Simulation summary

formula	space group	system	lab value	functional	remark	formation energy per atom [eV/atom]
BrCl2Li3	P3m1	-	-	DFT (PBE)	-	-1.80
ScZrGa2Ge2	Amm2	-	-	DFT (PBEsol)	-	-0.63
1T-PtSe2	P-3m1	-	-	DFT-LDA	doubtful: it includes the strain energy of another functional's geometry	-0.36
sinoite (N2OSi2)	-	-	formation enthalpy = -888 kJ/mol (powder, 298.15 K, Knudsen-cell mass spectrometry)	SevenNet-0+D3(BJ) (machine-learned potential)	-	-1.75
C2Mo3N2Ti	P3m1	-	-	DFT (PBEsol)	-	-0.54
BiSb3Se2Te4	Cm	sheet, 1 layer	-	revPBE+D3(BJ)	doubtful: it includes the strain energy of another functional's geometry	-0.09
GeO3Pb	Cm	-	-	DFT-LDA	-	-1.54
N8Nb4Ta3V	Cm	-	-	DFT (PBEsol)	-	-1.32
SSe5Sn3	Cm	sheet, 1-layer	-	PBE+D3(BJ)	-	-0.30
RhCuAl2	P4/mmm	-	-	DFT (PBEsol)	doubtful: it includes the strain energy of another functional's geometry	-0.65
As2Ba4Br4CsK	Imm2	-	-	SCAN	doubtful: it includes the strain energy of another functional's geometry	-1.85
BeMgO2	Cm	-	-	PBE+D3(BJ)	doubtful: it includes the strain energy of another functional's geometry	-2.59
BN	P-6m2	-	BN (hexagonal, P63/mmc): formation enthalpy = -60.2 kcal/mol (298 K, fluorine combustion calorimetry)	revPBE	doubtful: it includes the strain energy of another functional's geometry	-1.16
AlInN4ScY	Pmm2	-	-	DFT (PBE)	doubtful: it includes the strain energy of another functional's geometry	-0.98
AsCaFe2P	I4mm	-	-	SevenNet-l3i5 (machine-learned potential)	-	-0.74
Ga6S2SeTe3	-	sheet	-	DFT (PBEsol)	-	-0.41